{"compound": "Sn3S2Se4", "space_group": "P3m1", "method": "optB88-vdW", "hole mass (harmonic mean over directions) [m_e]": 0.595}
{"compound": "CsRbCaF4", "space_group": "I4mm", "method": "LDA", "volume [Å³ per atom]": 19}
{"compound": "permingeatite (Cu3SbSe4)", "method": "LDA", "energy of formation [eV per atom]": -0.2, "lab value": "formation enthalpy -178.6 kJ/mol, or -0.2314 eV/atom (powder, 298 K, EMF)"}
{"compound": "AlBAs2", "space_group": "P-4m2", "system": "biaxial ε_∥ = +1%, (001) plane", "method": "PET-OMAD-S+D3(BJ) (machine-learned potential)", "mean lattice thermal conductivity at 300 K [W/(m K)]": 75.02, "lattice thermal conductivity across the c axis at 300 K [W/(m K)]": 82.67, "lattice thermal conductivity along the c axis at 300 K [W/(m K)]": 59.71, "mean lattice thermal conductivity at 300 K with a single isotope of each element [W/(m K)]": 76.03}
{"compound": "BeZn2CdS4", "space_group": "P-42m", "method": "r2SCAN", "volume [Å³ per atom]": 19}
{"compound": "Ba2H3Br", "space_group": "P-3m1", "method": "r2SCAN", "remark": "doubtful: two programs disagree under PBEsol", "birefringence (extraordinary less ordinary index)": -0.093}
{"compound": "α-Al4SiC4", "system": "uniaxial strain ε = +3% along [1-100]", "method": "PBEsol", "calculated smallest direct gap [eV]": 1.554, "lab value": "unstrained Al4SiC4 (hexagonal wurtzite-type Al4SiC4, P63mc): smallest direct gap 3.2 eV (phase modulated spectroscopic ellipsometry)"}
{"compound": "TiAg3", "space_group": "P63/mmc", "system": "+2% biaxial strain in the (0001) plane, other dimensions held", "method": "PBEsol", "mean distance to the nearest neighbour [Å]": 2.859, "shortest distance from Ag to its first shell of neighbours [Å]": 2.859, "longest distance from Ag to its first shell of neighbours [Å]": 2.965}
{"compound": "CaMnRhP2", "space_group": "I-4m2", "system": "-0.5% uniaxial strain along [100]", "method": "PBEsol+DMFT", "largest lasting moment of a d shell in the paramagnet [μB]": 0.441, "largest instantaneous moment of a d shell [μB]": 1.971, "mass enhancement of the quasiparticles": 1.357}
{"compound": "SeF4", "space_group": "P21", "system": "pressurized to 2 GPa", "method": "SCAN0", "calculated smallest direct gap [eV]": 6.803}
{"compound": "AgZnGa6", "space_group": "P4/mmm", "method": "r2SCAN", "density of states within about 0.2 eV of the Fermi level [states/eV per atom]": 0.318}
{"compound": "LiNaMoSe4", "space_group": "I-4", "method": "r2SCAN+rVV10", "energy of formation [eV per atom]": -0.7}
{"compound": "Zn2Pb2AsP2Sb", "space_group": "C2", "method": "HSE06", "energy of formation [eV per atom]": 0.0}
{"compound": "NaCaLuH6", "space_group": "P-6", "system": "biaxial ε_∥ = -1%, (0001) plane", "method": "PBEsol", "remark": "without LO-TO splitting", "top optical phonon [cm⁻¹]": 1231}
{"compound": "In3B4P6As", "space_group": "R3m", "method": "PET-OMat-S (machine-learned potential)", "energy of formation [eV per atom]": 0.1}
{"compound": "SrYAl4", "space_group": "F-43m", "system": "biaxial ε_∥ = -1%, (110) plane", "method": "r2SCAN+SOC", "volume [Å³ per atom]": 21}